First-principles data

## zinc tin nitride (ZnSnN2) (space group P3m1)
MACE-MPA-0 (machine-learned potential) results
remark: without LO-TO splitting
highest-frequency Γ mode without LO–TO splitting: 601 cm^-1

## carbon dioxide (CO2) (space group P3_221), at a pressure of 7.5 GPa
PBEsol results
remark: without LO-TO splitting
highest-frequency Γ mode without LO–TO splitting: 1209 cm^-1
experimental value: CO2 (alpha-CO2 (cubic), Pa-3): highest zone-centre phonon = 2344 cm⁻¹ (film, 65 K, infrared transmission spectroscopy)

## lanthanum yttrium oxide (LaYO3) (space group P3m1), ε = -2.25% along [1-100], all other strain components zero
PBE results
remark: doubtful
reciprocal of the direction-averaged inverse hole effective mass: 1.147 m0

## magnesium thioaluminate (MgAl2S4) (space group Fd-3m)
WC results
calculated E_g: 2.43 eV
experimental value: MgAl2S4 (Pnma): band gap = 4.14 eV (single crystal, 300 K, optical energy gap)

## HfZrW2S8 (space group C2/m)
PBE results
heat of formation: -0.96 eV per atom

## WMo2VSe8 (space group P-6m2), +1.5% biaxial strain in the (0001) plane, other dimensions held
PBE+D3(BJ) results
avg. NN distance r_NN: 2.528 Å
smallest first-neighbour distance of molybdenum: 2.537 Å
maximum first-shell bond length around molybdenum: 2.538 Å

## Cd6S5Se (space group P3m1)
LDA results
remark: doubtful: it includes the strain energy of another functional's geometry
heat of formation: -0.64 eV per atom

## BeCd2ZnSe4 (space group Pm), +0.75% equibiaxial strain in (100)
PBE results
average volume per atom: 25.0 A^3/atom

## KYZr2O6 (space group Amm2)
PBE results
heat of formation: -3.12 eV per atom

## In8SeSTe6 (space group Cmm2), ε = +3% along [010], all other strain components zero
PBE results
strain-induced change in total energy: 2.543 meV atom⁻¹
uniaxial tensile stress (negative in compression): 0.820 GPa

## cobalt aluminide (CoAl) (space group R-3m), +1% equibiaxial strain in (0001)
PBEsol results
magnetization M: 0.31 Bohr magnetons per atom

## HfMoN2 (space group P-6m2)
PET-OMat-S (machine-learned potential) results
wavenumber of the lowest-lying optical phonon at the Brillouin zone centre (negative if imaginary): 122.5 cm^-1

## PdFe2 (space group Immm)
EAM (force field) results
remark: doubtful: it relaxed to a cell whose proportions differ from the given one's by over 8%
average volume per atom: 12.5 A^3/atom

## rock-salt MgS (space group Fm-3m), -2% biaxial strain in the (001) plane
LDA results
wavenumber of the lowest-lying optical phonon at the Brillouin zone centre (negative if imaginary): 219.4 cm^-1
ε_∞ (isotropic average): 5.512
n_avg (long-wavelength limit, mean over directions): 2.348
linear birefringence (e-ray index minus o-ray index): 0.019
experimental value: unstrained MgS (Fm-3m): refractive index = 2.271 (at 589 nm, 298 K); unstrained MgS (rock-salt, Fm-3m): electronic permittivity = 5.11

## FeTe (space group Cmme), -2.4% biaxial strain in the (001) plane
LDA results
density of states within about 0.4 eV of the Fermi energy: 0.843 states/eV per atom
highest spin moment of any atom: 1.744 Bohr magnetons
experimental value: unstrained FeTe (P4/nmm): ordered moment = 2 μB (for Fe)

## CuZnSSe (space group P3m1), +2% equibiaxial strain in (10-10)
PBE results
density of states within about 0.2 eV of the Fermi energy: 0.496 states/eV per atom
mean magnitude of the group velocity on the Fermi surface: 3.738 10⁵ m/s
strain-induced change in total energy: 4.845 meV atom⁻¹
average in-plane normal stress (+ tensile, − compressive): 1.966 GPa

## HZO (HfZrO4) (space group P-4m2), -2% uniaxial deformation along [100]
PBE results
c-axis length: 5.258 Å
ρ_calc: 8.156 g/cm^3
avg. NN distance r_NN: 2.068 Å
smallest first-neighbour distance of zirconium: 2.056 Å
maximum first-shell bond length around zirconium: 2.091 Å
average transverse strain: 0.739 %

## PdCoO2 delafossite, +1% equibiaxial strain in (0001)
PET-OMAD-S (machine-learned potential) results
average volume per atom: 10.2 A^3/atom

## Al2ScN3 (space group P3m1), ε = +4.5% along [1-100], all other strain components zero
PBEsol results
CBM effective mass: 0.84 m0

## MgInAlO4 (space group R3m), -0.8% equibiaxial strain in (0001)
WC results
calculated E_g: 2.58 eV

## Ni2PBr (space group P-6m2)
PBEsol results
average volume per atom: 14.7 A^3/atom

## SnPb3Se3Te (space group P4mm)
LDA results
remark: doubtful
calculated E_g: 0.00 eV

## α-cristobalite SiO2 (space group P41212)
r2SCAN results
heat of formation: -3.05 eV per atom
experimental value: formation enthalpy = -3.14 eV/atom (α-cristobalite, 298 K)

## YScAl4N6 (space group Cm), -1.5% equibiaxial strain in (001)
PBE results
average volume per atom: 10.2 A^3/atom